DFT results

According to DFT (PBEsol), RbKMnF6 [F-43m, cubic] (noncoplanar tetrahedral spin state) has a mean distance to the nearest neighbour of 2.067 Å. According to PET-OMat-S (machine-learned potential), MgCd2HgTe4 [P3m1] has a bulk modulus of 33 GPa. According to DFT (r2SCAN), Cd6S5Te [R3, rhombohedral] has a volume of 27 Å³ per atom. At the DFT (r2SCAN) level, LiNaTa2S6 [Amm2] shows a density of 3.211 g/cm³, a mean distance to the nearest neighbour of 2.341 Å, a lattice constant a of 7.788 Å, a lattice constant b of 7.109 Å, a lattice constant c of 10.91 Å and a mean distance from the S site to its first shell of neighbours of 2.411 Å. At the MACE-MPA-0 (machine-learned potential) level, La6In3PSe2 [C2/m, monoclinic] shows a bulk modulus of 50 GPa. According to rSCAN, Li2AgF3 [P-3m1] has a calculated band gap of 2.6 eV. At the hybrid DFT (HSE06) level, A15 V3Au ([110] axis strained uniaxially by +1%) shows a calculated band gap of 0.0 eV. In experiments on unstrained V3Au (A15, Pm-3n), the band gap is 0 eV (a metal, no gap). At the BEEF-vdW level, CsClF [I4/mmm, tetragonal] (remark: without LO-TO splitting) shows a top optical phonon of 380 cm⁻¹. According to HSE06+D3, C18H4Cl4N4S4 [P-1, triclinic] (P = 1.5 GPa) has a lattice constant a of 5.968 Å, a lattice constant b of 7.519 Å, a lattice constant c of 10.18 Å, a density of 2.075 g/cm³, a mean distance to the nearest neighbour of 1.364 Å and a shortest distance from Cl to its first shell of neighbours of 1.702 Å. When C18H4Cl4N4S4 (P-1) is measured, a = 6.1, b = 7.63, c = 10.25 Å (single crystal, single-crystal X-ray diffraction, on the paper's own axes). At the DFT (LDA) level, ZrTaSe2Te2 [P-3m1, trigonal] (P = 0.5 GPa) shows a density of states within about 0.2 eV of the Fermi level of 0.486 states/eV per atom. According to hybrid DFT (HSE06), Y4TiN5 [I4/m] (remark: doubtful: it includes the strain energy of another functional's geometry) has an energy of formation of -1.8 eV per atom. According to hybrid DFT (HSE06), Pb6S5Se [C2/m, monoclinic] (uniaxial strain ∥ [100]: +1.6%, transverse dimensions constant) has a calculated band gap of 0.8 eV. At the DFT (r2SCAN) level, Ba5Mg6 [P-6m2, hexagonal] shows a volume of 40 Å³ per atom. According to CHGNet 0.3.0 (machine-learned potential), CoNi5 [P-62m, hexagonal] has a volume of 11 Å³ per atom. According to rVV10, ordered ZrBr2.5Cl0.5 [Amm2, orthorhombic] has an energy of formation of -1.7 eV per atom. According to HSE12s, Co2BC3 [Fmmm, orthorhombic] (remark: doubtful: it relaxed to a cell whose proportions differ from the given one's by over 8%) has a net moment of 0.6 μB per atom.